First-principles data

formula & space group & case & functional & result & experiment \\
\hline
AgAuC2O6 & #155 & (2,2) superlattice & DFT-r2SCAN & density 6.095 g/cm^3; avg. NN distance rNN 1.488 angstrom; lattice parameter a 4.980 angstrom; c lattice constant 32.34 angstrom; average nearest-neighbor distance around Ag (CN = 6) 2.317 angstrom; average nearest-neighbor distance around Au (CN = 6) 2.299 angstrom & - \\
GdYRu2Pd2 intermetallic & #44 & (1,1) superlattice & DFT-PBEsol & density 10.32 g/cm^3; avg. NN distance rNN 2.732 angstrom; lattice parameter a 5.043 angstrom; lattice parameter b 5.346 angstrom; c lattice constant 7.888 angstrom; average nearest-neighbor distance around Y (CN = 16) 3.157 angstrom & - \\
Mn2Co4SiGe & #129 & (2,2) superlattice & DFT-PBEsol & density 8.410 g/cm^3; avg. NN distance rNN 2.418 angstrom; lattice parameter a 3.962 angstrom; c lattice constant 11.23 angstrom; average nearest-neighbor distance around Si (CN = 8) 2.409 angstrom; average nearest-neighbor distance around Ge (CN = 8) 2.447 angstrom & - \\
Pd4GeSi & P4/mmm & - & DFT-r2SCAN & density 9.148 g/cm^3; avg. NN distance rNN 2.473 angstrom; lattice parameter a 3.973 angstrom; c lattice constant 6.055 angstrom; average nearest-neighbor distance around Pd (CN = 9) 2.682 angstrom & - \\
CoNiPdInSb & #25 & (1,1) superlattice & DFT-PBEsol & density 9.507 g/cm^3; avg. NN distance rNN 2.517 angstrom; lattice parameter a 4.178 angstrom; lattice parameter b 5.303 angstrom; c lattice constant 7.262 angstrom; average nearest-neighbor distance around Ni (CN = 11) 2.696 angstrom & - \\
SrMg2SnGe & I4mm & 1 + 1 superlattice & DFT-r2SCAN & density 4.241 g/cm^3; avg. NN distance rNN 2.908 angstrom; lattice parameter a 4.640 angstrom; c lattice constant 11.91 angstrom; average nearest-neighbor distance around Sn (CN = 5) 2.861 angstrom; average nearest-neighbor distance around Ge (CN = 5) 2.754 angstrom & - \\
strontium copper germanide (SrCuGe2) & #63 & - & DFT-r2SCAN & density 5.947 g/cm^3; avg. NN distance rNN 2.658 angstrom; lattice parameter a 4.461 angstrom; lattice parameter b 17.87 angstrom; c lattice constant 4.154 angstrom; average nearest-neighbor distance around Sr (CN = 15) 3.360 angstrom & - \\
SnPbSb2O4ICl & #38 & (1,1) superlattice & DFT-HSE06 & density 6.201 g/cm^3; avg. NN distance rNN 2.396 angstrom; lattice parameter a 5.451 angstrom; lattice parameter b 5.628 angstrom; c lattice constant 13.89 angstrom; average nearest-neighbor distance around Pb (CN = 4) 2.637 angstrom & - \\
Nb6TeS & F4132 & 2 + 2 superlattice & DFT-r2SCAN & density 8.642 g/cm^3; avg. NN distance rNN 2.660 angstrom; lattice parameter a 10.33 angstrom; average nearest-neighbor distance around Te (CN = 12) 2.927 angstrom; average nearest-neighbor distance around S (CN = 12) 2.849 angstrom & - \\
tantalum tungsten sulfide (TaWS4) & #160 & (2,2) superlattice & r²SCAN+D3(BJ) & density 7.346 g/cm^3; avg. NN distance rNN 2.434 angstrom; lattice parameter a 3.245 angstrom; c lattice constant 73.32 angstrom; average nearest-neighbor distance around W (CN = 6) 2.421 angstrom; average nearest-neighbor distance around Ta (CN = 6) 2.448 angstrom & - \\
potassium aluminum indium antimonide (K2AlInSb2) & #8 & (3,3) superlattice & DFT-HSE06 & density 3.674 g/cm^3; avg. NN distance rNN 3.003 angstrom; lattice parameter a 34.10 angstrom; lattice parameter b 4.593 angstrom; c lattice constant 8.139 angstrom; β angle of the conventional unit cell 99.58 ° & - \\
La2Y2PTeSe2 & #10 & (2,2) superlattice & DFT-r2SCAN & density 5.861 g/cm^3; avg. NN distance rNN 2.932 angstrom; lattice parameter a 7.296 angstrom; lattice parameter b 4.220 angstrom; c lattice constant 14.41 angstrom; β angle of the conventional unit cell 99.55 ° & - \\
TaSbRh6 & P4/mmm & 1 + 1 superlattice & DFT-r2SCAN & density 12.91 g/cm^3; avg. NN distance rNN 2.720 angstrom; lattice parameter a 3.894 angstrom; c lattice constant 7.804 angstrom; average nearest-neighbor distance around Ta (CN = 12) 2.724 angstrom; average nearest-neighbor distance around Sb (CN = 12) 2.787 angstrom & - \\
Pb2SeS & #129 & (2,2) superlattice & DFT-PBEsol & density 8.050 g/cm^3; avg. NN distance rNN 2.956 angstrom; lattice parameter a 4.245 angstrom; c lattice constant 12.03 angstrom; average nearest-neighbor distance around Se (CN = 6) 3.024 angstrom; average nearest-neighbor distance around S (CN = 6) 2.984 angstrom & - \\
Fe2PtPdSiGe & #99 & (2,2) superlattice & DFT-PBEsol & density 10.79 g/cm^3; avg. NN distance rNN 2.390 angstrom; lattice parameter a 3.556 angstrom; c lattice constant 12.51 angstrom; average nearest-neighbor distance around Si (CN = 9) 2.459 angstrom; average nearest-neighbor distance around Ge (CN = 9) 2.508 angstrom & - \\
ZrTiMo2Mg2C2 & P3m1 & 1 + 1 superlattice & DFT-r2SCAN & density 5.356 g/cm^3; avg. NN distance rNN 2.354 angstrom; lattice parameter a 3.113 angstrom; c lattice constant 14.91 angstrom; average nearest-neighbor distance around Ti (CN = 3) 2.104 angstrom; average nearest-neighbor distance around Zr (CN = 3) 2.250 angstrom & - \\
CrMoGe2O4 & R-3m & 1 + 1 superlattice & DFT-r2SCAN & density 6.233 g/cm^3; avg. NN distance rNN 2.057 angstrom; lattice parameter a 2.878 angstrom; c lattice constant 39.79 angstrom; average nearest-neighbor distance around Mo (CN = 6) 2.115 angstrom; average nearest-neighbor distance around Cr (CN = 6) 1.970 angstrom & - \\
Y8ON & #5 & (1,1) superlattice & DFT-r2SCAN & density 4.170 g/cm^3; avg. NN distance rNN 2.192 angstrom; lattice parameter a 11.72 angstrom; lattice parameter b 5.359 angstrom; c lattice constant 10.54 angstrom; β angle of the conventional unit cell 116.8 ° & - \\
L12 Pd3Pb & - & - & DFT-r2SCAN & density 12.96 g/cm^3; avg. NN distance rNN 2.879 angstrom; lattice parameter a 4.071 angstrom; average nearest-neighbor distance around Pb (CN = 12) 2.879 angstrom & density = 13.32 g/cm³ (zvyagintsevite), a = 4.01 Å (L1_2 (AuCu3 type)) \\
lutetium copper silicide (LuCuSi) & #194 & - & DFT-PBEsol & density 8.711 g/cm^3; avg. NN distance rNN 2.546 angstrom; lattice parameter a 4.065 angstrom; c lattice constant 7.104 angstrom; average nearest-neighbor distance around Lu (CN = 12) 2.943 angstrom & a = 4.13, c = 7.04 Å (diffraction) \\
V10PtRh intermetallic & #51 & (2,2) superlattice & DFT-r2SCAN & density 8.408 g/cm^3; avg. NN distance rNN 2.556 angstrom; lattice parameter a 4.215 angstrom; lattice parameter b 4.202 angstrom; c lattice constant 18.01 angstrom; average nearest-neighbor distance around Rh (CN = 8) 2.592 angstrom & - \\
lead sulfide (PbS2) & #140 & - & DFT-r2SCAN & density 6.304 g/cm^3; avg. NN distance rNN 2.418 angstrom; lattice parameter a 6.154 angstrom; c lattice constant 7.549 angstrom; mean S NN distance 2.078 angstrom & - \\
KRbInCuCl6 & R-3m & 2 + 2 superlattice & DFT-r2SCAN & density 3.362 g/cm^3; avg. NN distance rNN 2.704 angstrom; lattice parameter a 7.116 angstrom; c lattice constant 34.84 angstrom; average nearest-neighbor distance around Rb (CN = 12) 3.568 angstrom; average nearest-neighbor distance around K (CN = 12) 3.547 angstrom & - \\
Tl2K2SeS & #14 & (2,2) superlattice & DFT-r2SCAN & density 5.198 g/cm^3; avg. NN distance rNN 3.009 angstrom; lattice parameter a 9.853 angstrom; lattice parameter b 10.47 angstrom; c lattice constant 7.405 angstrom; β angle of the conventional unit cell 90.02 ° & - \\